Compound; Space group; System; Theory; Remark; Result; measured
stannite SnCdAg2S4; -; -; r2SCAN meta-GGA; -; computed VBM–CBM gap 0.64 eV; -
ZnCaO2; Pnma, no. 62; -; PBEsol+D3(BJ); doubtful; reciprocal of the direction-averaged inverse hole effective mass 1.338 mₑ; -
In3Cu3Pd2; P-62m, no. 189; -; SCAN; -; electronic DOS in a window of about ±0.2 eV centered on the Fermi energy 0.201 states/eV per atom; -
Lu4S; R-3m; -; DFT (PBEsol); -; "electronic DOS in a window of about ±0.2 eV centered on the Fermi energy 1.059 states/eV per atom; Hill-averaged shear modulus G_H 30.57 GPa; VRH Young's modulus 77.74 GPa; c11 102.0 GPa; c12 40.30 GPa; c13 23.54 GPa"; -
Ru5WSi4; P4/mmm, no. 123; -; DFT (PBEsol); -; incompressibility 290 GPa; -
CuAu; Pm-3m, no. 221; -; DFT (PBEsol); -; formation energy per atom -0.05 eV atom⁻¹; CuAu (phase not stated): formation enthalpy -4.46 kcal/mol (298.15 K)
InIr2Y2; Immm, no. 71; +1.5% isotropic strain within the (100) plane; SCAN; -; computed VBM–CBM gap 0.00 eV; -
In2HfN2; R-3m; -; DFT-LDA; -; computed smallest valence-to-conduction band gap at the same k-point 0.182 eV; -
Bi3Sb2Se; P-3m1, no. 164; -; r2SCAN meta-GGA; -; "mass per unit volume 8.516 g/cm^3; avg. NN distance r_NN 3.125 Å; unit cell dimension a 4.460 Å; cell length c 10.74 Å; Se-site bond length averaged over the 6 nearest neighbours 3.113 Å"; -
In2La3; Immm, no. 71; -; DFT-LDA; -; electronic DOS in a window of about ±0.2 eV centered on the Fermi energy 0.978 states/eV per atom; -
MoHfSi; Ima2, no. 46; -; HSE06 hybrid DFT; -; computed VBM–CBM gap 0.00 eV; -
AlLuLa2S6; R3, no. 146; -; DFT (PBEsol); -; formation energy per atom -1.85 eV atom⁻¹; -
SiO2; P21/c, no. 14; -; r2SCAN meta-GGA; -; volume per atom 14.2 Å3/atom; SiO2 (P3221): volume 12.57 Å³/atom (diffraction)
In5PSb4; R3m; +3% biaxial strain in the (0001) plane; r2SCAN meta-GGA; doubtful: the gap is so narrow that the bands may be crossed or inverted; computed smallest valence-to-conduction band gap at the same k-point 0.111 eV; -
Zn2AgTa; P4mm, no. 99; -; r2SCAN meta-GGA; -; formation energy per atom 0.05 eV atom⁻¹; -
Ir7Fe; Fm-3m, no. 225; -; DFT (PBEsol); not the ground state; "spin polarization around the Fermi energy 26.01 %; maximum site-projected spin moment 2.751 Bohr magnetons"; -
WO3; P-421m, no. 113; -1.5% isotropic strain within the (100) plane; DFT (PBEsol); -; volume per atom 13.7 Å3/atom; unstrained WO3 (P21/c): volume 13.24 Å³/atom (diffraction)
Ga3AlRb4Si2Ge2; Imm2, no. 44; uniaxial strain ∥ [001]: +0.8%; DFT (PBEsol); doubtful: the gap is so narrow that the bands may be crossed or inverted; computed VBM–CBM gap 0.09 eV; -
NiIrMo2; I4/mmm, no. 139; -; SCAN; -; "electronic DOS in a window of about ±0.2 eV centered on the Fermi energy 0.797 states/eV per atom; avg. Fermi velocity v_F 3.577 10⁵ m/s"; -
Au3NiMg2; R-3m, no. 166; -; EAM (force field); without LO-TO splitting; highest phonon wavenumber at q = 0 (without LO–TO splitting) 257 cm^-1; -
NbAs; I41md; +2.4% biaxial strain in the (100) plane; HSE06 hybrid DFT; -; volume per atom 17.7 Å3/atom; unstrained NbAs (I41md): volume 17.39 Å³/atom (diffraction)
ScSb2Se4Br; C2/m, no. 12; -; HSE06 hybrid DFT; -; computed VBM–CBM gap 1.68 eV; -
Pb2HgI4; C2/m, no. 12; -; vdW-DF3-opt2; -; formation energy per atom -0.75 eV atom⁻¹; -
NiCoTe2O2; P4mm, no. 99; +1.2% isotropic strain within the (001) plane; DFT (PBEsol); doubtful; strain energy per atom 2.852 meV atom⁻¹; -